Simulation summary

Within DFT (r2SCAN), Ru<sub>2</sub>KGe<sub>2</sub> (Fddd, no. 70) is found to have a cell volume per atom of 21.1 A^3/atom.

Within r2SCAN+rVV10, Na2LiPS4 (I-42m) is found to have a cell volume per atom of 19.4 A^3/atom.

Within DFT (PBEsol), Sc2HfSe4 (C2/m) is found to have a cell volume per atom of 21.4 A^3/atom.

ZnSrGeS<sub>4</sub> (I-4, no. 82) was studied in DFT (PBEsol), where its cell volume per atom equals 23.1 A^3/atom.

Within DFT (r2SCAN), Cr<sub>2</sub>ZrH<sub>4</sub> (I4<sub>1</sub>/a, no. 88) is found to have a cell volume per atom of 8.7 A^3/atom.

rock-salt CuCl was studied in B3LYP, where its cell volume per atom equals 18.2 A^3/atom. As measured, CuCl (P63mc) has a volume of 21.25 Å³/atom (diffraction).

TiFeCoAl (P4/nmm) was studied in DFT (r2SCAN), where its cell volume per atom equals 12.0 A^3/atom.

Zn<sub>2</sub>IrNi (Fm-3m, no. 225) was studied in DFT (r2SCAN), where its cell volume per atom equals 12.7 A^3/atom.